Calculated properties

* PtFe3 (#123): PBEsol (remark: without LO-TO splitting) highest optical phonon frequency at Γ 278 cm^-1
* Mo2S3Se (#8): r²SCAN+rVV10 (remark: doubtful: it includes the strain energy of another functional's geometry) ΔHf -0.97 eV per atom
* Cd2Hg2S3Te (#156): r²SCAN+D3(BJ) calculated band gap Eg 0.00 eV
* cadmium germanium arsenide (CdGeAs2) (#38), -1% equibiaxial strain in (001): r²SCAN density of states within about 0.4 eV of the Fermi energy 0.253 states/eV per atom
* MgCd2HgSe4 (#38): PET-MAD-S 1.6 (machine-learned potential) (remark: without LO-TO splitting) highest optical phonon frequency at Γ 280 cm^-1
* yttrium tantalate (YTaO4) (#115): PBEsol ΔHf -3.36 eV per atom; vs experiment: YTaO4 (M' monoclinic, P2/c): formation enthalpy = -2067 kJ/mol (powder, 298 K, oxide melt solution calorimetry with literature oxide enthalpies)
* MgCo6Ge6 (#191): PBEsol mean atomic volume 12.7 Å^3/atom; vs experiment: volume = 13.27 Å³/atom (diffraction)
* BaLiTeF (#129), -1.6% equibiaxial strain in (110): r²SCAN mean atomic volume 24.3 Å^3/atom